Calculations on AlMn₆Ge [P4/mmm] with DFT (r2SCAN) yield an enthalpy of formation of -0.2 eV per atom.

With r2SCAN+rVV10, we obtain for V₂TlTe₄ [C2/m] (remark: the magnetic order is undecided) a total magnetic moment per atom of 0.0 μ_B/atom.

Calculations on Zn₁₆Si₁₆CSb₃₁ [C2] with HSEsol yield a calculated Eg of 0.0 eV.

With r2SCAN+rVV10, we obtain for the (103) surface of CsCd4As3 [P4/mmm] a specific surface energy of 0.5 J/m^2.

With DFT (r2SCAN), we obtain for MnCoGe [Pnma] a shear modulus of elasticity of 64 GPa and an E of 169 GPa.

Calculations on WC-type ruthenium monoboride with DFT (r2SCAN) yield a V/N of 10 Å³ per atom.

Calculations on As₂TeSe₂ [P2₁/c] with r2SCAN+rVV10 yield a calculated Eg of 1.2 eV. Experiment gives As2TeSe2 (amorphous) an optical gap of 1.01 eV (optical absorption edge).

Calculations on spinel sodium molybdate with DFT (r2SCAN) yield a density of 3.67 g cm⁻³, a decomposition energy ΔEd (compound minus competing phases) of -103 meV per atom and a cohesive energy of the solid of 4.97 eV per atom. Experiment gives Na2MoO4 (Fd-3m) a density of 3.6 g/cm³ (cubic, H1_1 type).

Calculations on Ru₄Cu₃LaO₁₂ [Im3̄] with DFT (r2SCAN) yield a total magnetic moment per atom of 0.2 μ_B/atom.

With HSE06, as a correction to r2SCAN+rVV10, we obtain for an ordered Cd₀.₅Zn₀.₅Te₀.₇₅Se₀.₂₅(111̄) slab [C2] a HSE06 ionisation potential (IP) of 5.76 eV and a HSE06 electron affinity of 3.99 eV.

Calculations on a ZnErAsSe(102) slab [P4/nmm] with DFT (r2SCAN) yield a work function of 4.6 eV.

Calculations on a La₅Si₄(001) slab [P4₁2₁2] with DFT (r2SCAN) yield a specific surface energy of 0.9 J/m^2.

With DFT (r2SCAN), we obtain for a neutral Cd vacancy in CdSc2S4 [Fd-3m] a net moment change per monovacancy (ΔM_vac) of 0.00 μB.

With hybrid DFT (HSE06), we obtain for InPF₆ [R3̄m] a calculated Eg of 5.7 eV.

With r2SCAN+rVV10, we obtain for a MoTaTi(310) slab [C2/m] a specific surface energy of 2.8 J/m^2.

Calculations on AlSc₁₇Cu₁₈O₃₆ [P3̄m1] with r2SCANh yield an enthalpy of formation of -2.6 eV per atom.

With DFT (r2SCAN), we obtain for Ga₄GeSb₂Te [I4̄2m] a total magnetic moment per atom of 0.0 μ_B/atom.

With an optimally tuned hybrid (PBE-based), we obtain for InCd₂AgS₄ [Cm] an optimally tuned αSR of 27.8 % and a WF spread Ω for the orbital used to tune the hybrid of 2.19 Å².

Calculations on NbInS₂ [P6̄m2] with DFT (r2SCAN) yield a density of 5.41 g cm⁻³, a decomposition energy ΔEd (compound minus competing phases) of -17 meV per atom, a cohesive energy of the solid of 4.73 eV per atom and a DOS at EF of 0.38 per eV per atom.

Calculations on GaTi₁₆Si₃₁ [C2] with DFT-PBEsol yield a compression modulus of 152 GPa.

Calculations on InHg₂CuSe₄ [I4̄2m] with DFT (r2SCAN) yield a density of 6.89 g cm⁻³, a decomposition energy ΔEd (compound minus competing phases) of 2 meV per atom and a cohesive energy of the solid of 2.57 eV per atom.

Calculations on Au₂GeTe₂Se [Cmc2₁] with r2SCAN+rVV10 yield a V/N of 28 Å³ per atom.

With DFT (r2SCAN), we obtain for TaHfN₂ [Pbcm] an enthalpy of formation of -1.5 eV per atom.

With r2SCAN+rVV10, we obtain for HgAg₂GeSe₄ [I4̄] a density of 6.39 g cm⁻³, a decomposition energy ΔEd (compound minus competing phases) of 16 meV per atom and a cohesive energy of the solid of 2.97 eV per atom.

Calculations on GaAu₃K₃ [C2/m] with DFT (r2SCAN) yield a V/N of 29 Å³ per atom.

Calculations on ordered Mg₀.₅Cd₀.₅GeP₂ [I4̄] with r2SCAN+rVV10 yield a compression modulus of 75 GPa.

Calculations on Cu₈ZrMg₃ [P3m1] (pH: 7) with a Pourbaix diagram (r2SCAN, with tabulated energies of ions and oxides) yield a Gibbs free energy relative to the stable Pourbaix phases at 1.23 V and pH 7 of 3.33 eV per atom, a fraction of non-O, non-H atoms dissolved or released as gas at pH 7 and 1.23 V of 25 % and a Pilling–Bedworth ratio for the O-containing solids formed at pH 7 and 1.23 V of 1.2.

With r2SCAN+rVV10, we obtain for a 2H-silver gallium oxide(101̄0) slab an electron affinity χ from a semilocal functional of 4.74 eV and a semilocal IP of 5.88 eV.

Calculations on Ir₂La₄Br [R3̄m] with r2SCAN+rVV10 yield an enthalpy of formation of -1.0 eV per atom.

With r2SCAN+rVV10, we obtain for CaGe2Cl6 [P21/c] a density of 2.70 g cm⁻³, a decomposition energy ΔEd (compound minus competing phases) of 35 meV per atom and a cohesive energy of the solid of 3.57 eV per atom.

With the study of adsorption in HSE06+D4 (starting from r2SCAN's structures), we obtain for a ZrHf₄C₄(001) slab [I4/m] a HSE06-D4 adsorption energy of CO of -3.37 eV.

With DFT (r2SCAN), we obtain for the neutral O vacancy (VO) in ZrCa₂O₄ [Pbam] a net moment change per monovacancy (ΔM_vac) of 0.00 μB.